Q: What does MACE-MPA-0 (machine-learned potential) give for Sr3BeN2O (P4/mmm, no. 123) (remark: without LO-TO splitting)?
A: The highest phonon wavenumber at q = 0 (without LO–TO splitting) is 1218 cm-1.

Experiment gives unstrained ZnTe (zinc blende, F-43m) a highest zone-centre phonon of 177 cm⁻¹ (single crystal, 300 K, off-resonance Raman).
Task: estimate the r²SCAN result for ZnTe (F-43m, no. 216) (shear strain of +4.5% between the [001] and [110] directions) (remark: without LO-TO splitting).
Answer: highest phonon wavenumber at q = 0 (without LO–TO splitting) 180 cm-1

Task: estimate the PBEsol result for Mg2SeTe (I-42d, no. 122) ((001)-plane biaxial strain: +1.2%) (remark: without LO-TO splitting).
Answer: highest phonon wavenumber at q = 0 (without LO–TO splitting) 294 cm-1

Q: What does HISS+SOC give for D022 TaAl3 ((001)-plane biaxial strain: +2%) (remark: without LO-TO splitting)?
A: The highest phonon wavenumber at q = 0 (without LO–TO splitting) is 345 cm-1.

Q: What does PBEsol give for CuHg2GaTe3S (Cm, no. 8) ((001) plane strained biaxially by +3.6%, remaining dimensions unchanged) (remark: without LO-TO splitting)?
A: The highest phonon wavenumber at q = 0 (without LO–TO splitting) is 255 cm-1.

Task: estimate the r²SCAN result for LaScS2 (R-3m) (on the lattice of LaYS2) (remark: without LO-TO splitting).
Answer: highest phonon wavenumber at q = 0 (without LO–TO splitting) 253 cm-1

Task: estimate the r²SCAN result for Zn3S2Se (Cmc21, no. 36) (remark: without LO-TO splitting).
Answer: highest phonon wavenumber at q = 0 (without LO–TO splitting) 325 cm-1

Task: estimate the PET-MAD-S 1.6 (machine-learned potential) result for CdHg5S2Se4 (P1, no. 1) ((001) plane strained biaxially by +1%, remaining dimensions unchanged) (remark: without LO-TO splitting).
Answer: highest phonon wavenumber at q = 0 (without LO–TO splitting) 247 cm-1

Q: What does r²SCAN give for Na2AcYS4 (P2/m) (at 1.5 GPa) (remark: without LO-TO splitting)?
A: The highest phonon wavenumber at q = 0 (without LO–TO splitting) is 283 cm-1.

Task: estimate the PBEsol result for NiPt2 (I4/mmm, no. 139) (remark: without LO-TO splitting).
Answer: highest phonon wavenumber at q = 0 (without LO–TO splitting) 249 cm-1

Q: What does r²SCAN give for NaLi3Be2S4 (Cm, no. 8) (under 4 GPa) (remark: without LO-TO splitting)?
A: The highest phonon wavenumber at q = 0 (without LO–TO splitting) is 633 cm-1.

Task: estimate the PET-OMat-S (machine-learned potential) result for Mg4IrPtAl2 (P-6m2) (remark: without LO-TO splitting).
Answer: highest phonon wavenumber at q = 0 (without LO–TO splitting) 342 cm-1

In the lab, WS2 (P63/mmc) shows a highest zone-centre phonon of 438.3 cm⁻¹ (powder, 300 K, infrared reflectance).
Task: estimate the PET-OMat-S+D3(BJ) (machine-learned potential) result for 3R-WS2 (remark: without LO-TO splitting).
Answer: highest phonon wavenumber at q = 0 (without LO–TO splitting) 425 cm-1

Task: estimate the Stillinger-Weber (force field) result for CdHgSe2 (Cm) (+1.5% biaxial strain in the (001) plane) (remark: without LO-TO splitting).
Answer: highest phonon wavenumber at q = 0 (without LO–TO splitting) 243 cm-1

Q: What does r²SCAN give for NiCuTe (F-43m, no. 216) ((001)-plane biaxial strain: -3%) (remark: without LO-TO splitting)?
A: The highest phonon wavenumber at q = 0 (without LO–TO splitting) is 227 cm-1.

Experimentally, BaTiO3 (R3m) at ambient pressure has a highest zone-centre phonon of 522 cm⁻¹ (single crystal, Raman scattering).
Task: estimate the PBEsol result for rhombohedral BaTiO3 (under 5 GPa) (remark: without LO-TO splitting).
Answer: highest phonon wavenumber at q = 0 (without LO–TO splitting) 506 cm-1